Simulation summary

DFT (LDA) gives a zirconium dopant on a bismuth site (ZrBi) in BiGaO3 (space group Pcca, #54) (1 out of 8) (remark: doubtful: it includes the strain energy of another functional's geometry) a substitution energy of -4.81 eV.
mBEEF gives an antimony dopant on a selenium site (SbSe) in Cd6SSe2Te3 (space group Pmm2, #25) (1 out of 4) (remark: doubtful: the moment doesn't fit the electron count, so bands are partly filled on this k-mesh) a total magnetization of the cell of 0.669 μB and a largest atomic spin magnetic moment of 0.153 μB.
DFT (PBEsol) predicts that a lithium dopant on a zinc site (LiZn) in C2Nb4SnZn (space group P-6m2, #187) (1 out of 4) has a substitution energy of 1.09 eV.
DFT (r2SCAN) gives Ni3O8 (space group R-3) (remark: not the ground state) an average DOS within approximately ±0.4 eV of the Fermi level of 0.282 states/eV per atom, a spin polarization near the Fermi level of 89.83 % and a largest atomic spin magnetic moment of 1.298 μB.
DFT (r2SCAN) gives a (100) film of Ta3V2C5 (about 9 Å thick ({211} on the underlying cubic axes), with Hf for the outermost Ta) an average DOS within approximately ±0.2 eV of the Fermi level of 0.465 states/eV per atom.
DFT (r2SCAN) predicts that Mg3Pd4In2 (space group P-3m1) has an average DOS within approximately ±0.4 eV of the Fermi level of 0.355 states/eV per atom.
DFT (PBEsol) gives GeIrSr2 (space group Amm2, #38) a calculated bandgap energy of 0.00 eV.
In experiments on Al2Ba3Sn2 (Immm), the volume is 35.41 Å³/atom (diffraction). PET-OMAD-S (machine-learned potential) predicts that Al2Ba3Sn2 (space group Immm, #71) has an atomic volume of 34.6 Å³ per atom.